{"compound": "hexagonal yttrium monotelluride", "space_group": "P6_3/mmc, hexagonal", "method": "GGA-PBE", "ρ [g/cm³]": 6.06, "decomposition energy (negative if stable) [meV atom⁻¹]": 16, "energy of cohesion [eV atom⁻¹]": 4.64, "total DOS at the Fermi energy [per eV per atom]": 0.76}
{"compound": "cubic Tl2TcCl6", "space_group": "Fm-3m, cubic", "method": "HSE", "computed band gap [eV]": 2.75}
{"compound": "tetragonal RhIrO4", "space_group": "P-42_1m, tetragonal", "method": "r²SCAN", "computed band gap [eV]": 0.00}
{"compound": "monoclinic PtClF", "space_group": "P2_1, monoclinic", "method": "r2SCAN+rVV10", "volume per atom [Å³ per atom]": 18.4}
{"compound": "tetragonal MnNi6Ge", "space_group": "P4/mmm, tetragonal", "method": "r2SCAN+rVV10", "ρ [g/cm³]": 9.05, "energy of cohesion [eV atom⁻¹]": 4.84, "total DOS at the Fermi energy [per eV per atom]": 0.549}
{"compound": "Co2PtS3", "space_group": "P-4m2", "method": "r2SCAN+rVV10", "ρ [g/cm³]": 6.38, "decomposition energy (negative if stable) [meV atom⁻¹]": 24, "energy of cohesion [eV atom⁻¹]": 4.71}
{"compound": "hexagonal CsCrF4", "space_group": "P-62m, hexagonal", "experimental value": "volume = 17.28 Å³/atom (293 K, diffraction)", "method": "r2SCAN+U", "volume per atom [Å³ per atom]": 17.3}
{"compound": "tetragonal LiMn4N4", "space_group": "I4/m, tetragonal", "method": "r²SCAN", "ρ [g/cm³]": 5.00, "decomposition energy (negative if stable) [meV atom⁻¹]": 90, "energy of cohesion [eV atom⁻¹]": 4.25, "total DOS at the Fermi energy [per eV per atom]": 0.34}
{"compound": "tetragonal cesium perrhenate", "space_group": "I4_1/a, tetragonal", "method": "GGA-PBE", "net magnetic moment μ [μB/atom]": 0.00}
{"compound": "half-Heusler NaMgP", "space_group": "F-43m, cubic", "method": "r²SCAN", "ρ [g/cm³]": 2.06, "decomposition energy (negative if stable) [meV atom⁻¹]": 92, "energy of cohesion [eV atom⁻¹]": 2.74}
{"compound": "LiScGe2O6", "space_group": "Pmc21", "method": "r²SCAN", "ρ [g/cm³]": 5.25, "energy of cohesion [eV atom⁻¹]": 5.42}
{"compound": "tetragonal Ca2FeClF6", "space_group": "P4/mmm, tetragonal", "method": "r2SCAN with spin-orbit coupling in second variation", "μ_orb of the most magnetic atom (r2SCAN) [μB]": 0.018}
{"compound": "monoclinic AlSI", "space_group": "P2/c, monoclinic", "method": "r²SCAN", "volume per atom [Å³ per atom]": 35.9}
{"compound": "LiNiFeV2O8", "space_group": "P-1", "method": "r²SCAN", "net magnetic moment μ [μB/atom]": 0.00}
{"compound": "tetragonal Lu3O4Cl", "space_group": "P4/mmm, tetragonal", "method": "HSE", "computed smallest direct band-gap energy Eg,dir [eV]": 2.92}
{"compound": "TaO2Cl", "space_group": "Pnma", "method": "r2SCAN+rVV10", "net magnetic moment μ [μB/atom]": 0.00}
{"compound": "monoclinic Ca2Cu2ThSe5", "space_group": "C2/m, monoclinic", "method": "r2SCAN+rVV10", "net magnetic moment μ [μB/atom]": 0.00}
{"compound": "Ra3BaSi2O4", "space_group": "Pmn21", "method": "r²SCAN", "computed band gap [eV]": 1.03}
{"compound": "Y3Pt3Ga8", "space_group": "C2/m", "method": "r²SCAN", "ρ [g/cm³]": 9.27, "energy of cohesion [eV atom⁻¹]": 4.59, "total DOS at the Fermi energy [per eV per atom]": 0.302}
{"compound": "orthorhombic MnBrCl", "space_group": "Pmn2_1, orthorhombic", "method": "HSE", "computed band gap [eV]": 4.26}
{"compound": "orthorhombic FeNiAs2", "space_group": "Pmn2_1, orthorhombic", "method": "r²SCAN", "net magnetic moment μ [μB/atom]": 0.48}
{"compound": "cubic LuScPt2", "space_group": "Fm-3m, cubic", "method": "r²SCAN", "volume per atom [Å³ per atom]": 18.8}
{"compound": "hexagonal Gd(OH)S", "space_group": "P6_3mc, hexagonal", "method": "r2SCAN+rVV10", "ΔHf [eV atom⁻¹]": -2.25}
{"compound": "LiTmF4", "space_group": "I41/a", "method": "r²SCAN", "remark": "4f levels left out", "computed band gap [eV]": 8.91}